First-principles data

PBEsol run on C15 LuAl2 finished: formation energy from the elements = -0.50 eV per atom
LDA run on HfWTi2O8 in No. 47 (remark: doubtful: it includes the strain energy of another functional's geometry) finished: formation energy from the elements = -3.19 eV per atom
PBE run on ordered MgZnSi0.5Ge0.5O4 in No. 44 (remark: doubtful: it includes the strain energy of another functional's geometry) finished: formation energy from the elements = -2.05 eV per atom
PBEsol run on ordered Ga0.2Al0.8Sb in No. 160 finished: formation energy from the elements = -0.12 eV per atom
PBEsol run on Ag3Zn2 in No. 166 (remark: doubtful: it includes the strain energy of another functional's geometry) finished: formation energy from the elements = 0.01 eV per atom
MACE-MPA-0 (machine-learned potential) run on rock-salt SnP in No. 225 finished: formation energy from the elements = -0.01 eV per atom
LDA run on PbPt2O3 in No. 65 finished: formation energy from the elements = -0.55 eV per atom
LDA run on W3NbS8 in No. 187 (remark: doubtful: it includes the strain energy of another functional's geometry) finished: formation energy from the elements = -1.16 eV per atom
PBE+U run on KPdNiF5 in Imma finished: formation energy from the elements = -2.25 eV per atom
LAK run on HfMn2 in P63/mmc (remark: doubtful: it includes the strain energy of another functional's geometry) finished: formation energy from the elements = 0.44 eV per atom; vs expt.: formation enthalpy -61 kJ/mol, or -0.21 eV per atom (give or take 0.021, by direct synthesis calorimetry)
PBE run on Cu6SeS5 in P3m1 (remark: doubtful: it includes the strain energy of another functional's geometry) finished: formation energy from the elements = -0.17 eV per atom
r2SCAN run on BaCuTeF in No. 129 (remark: doubtful: it includes the strain energy of another functional's geometry) finished: formation energy from the elements = -2.09 eV per atom
PBEsol run on Hf2Ta3C5 in No. 166 finished: formation energy from the elements = -0.85 eV per atom
MACE-MPA-0 (machine-learned potential) run on RuIr2Si6 in P-3m1 finished: formation energy from the elements = -0.44 eV per atom
LDA run on Ge3C in No. 156 finished: formation energy from the elements = 0.55 eV per atom
MACE-MPA-0 (machine-learned potential) run on Ir4CoCu4Al7 in Cmm2 finished: formation energy from the elements = -0.54 eV per atom
PET-OMAD-S (machine-learned potential) run on YSc2Al2N5 in No. 160, R3m site ordering, fraction of unlike pairs = 10% finished: formation energy from the elements = -1.63 eV per atom
PBEsol run on InCo3BiS2 in R-3m finished: formation energy from the elements = -0.35 eV per atom
r2SCAN run on ScTaH2 in Pmmm (remark: doubtful: it includes the strain energy of another functional's geometry) finished: formation energy from the elements = -0.33 eV per atom
SevenNet-0 (machine-learned potential) run on Sc3GaH12 in No. 166 finished: formation energy from the elements = -0.15 eV per atom
PET-OMat-S (machine-learned potential) run on V3NiSi4 in No. 146 finished: formation energy from the elements = -0.43 eV per atom
PW91 run on Ba2AlNbO6 in No. 123 (remark: doubtful: it includes the strain energy of another functional's geometry) finished: formation energy from the elements = -2.90 eV per atom
PET-MAD-S 1.6 (machine-learned potential) run on CaPbAl4Se8 in P422 finished: formation energy from the elements = -1.17 eV per atom
r2SCAN run on ordered CdSe0.4Te0.6 in No. 160 finished: formation energy from the elements = -0.62 eV per atom
SCAN run on Pt3PdGeSi3 in No. 6 finished: formation energy from the elements = -0.73 eV per atom
LDA run on CuVS2 in P-3m1 (remark: not the ground state; doubtful: it includes the strain energy of another functional's geometry) finished: formation energy from the elements = -0.71 eV per atom
rev-vdW-DF2 run on fluorite-type SnO2 in Fm-3m finished: formation energy from the elements = -1.67 eV per atom; vs expt.: SnO2 (tetragonal, P42/mnm): formation enthalpy -580.7 kJ/mol (298 K)
MACE-MPA-0 (machine-learned potential) run on ordered GeS0.25Se0.5Te0.25 in No. 8 (remark: doubtful: it includes the strain energy of another functional's geometry) finished: formation energy from the elements = -0.17 eV per atom
PBEsol run on RuNbO4 in No. 65 finished: formation energy from the elements = -1.89 eV per atom
PET-OMat-S (machine-learned potential) run on CoNiSi2 in No. 31 finished: formation energy from the elements = -0.51 eV per atom
rev-vdW-DF2 run on PbSi3C3Sn in No. 160 finished: formation energy from the elements = -0.02 eV per atom
r2SCAN run on PbTiO3 in R3m finished: formation energy from the elements = -2.58 eV per atom; vs expt.: PbTiO3 (distorted CaTiO3 type, P4mm): formation enthalpy -2.485 eV/atom (298 K)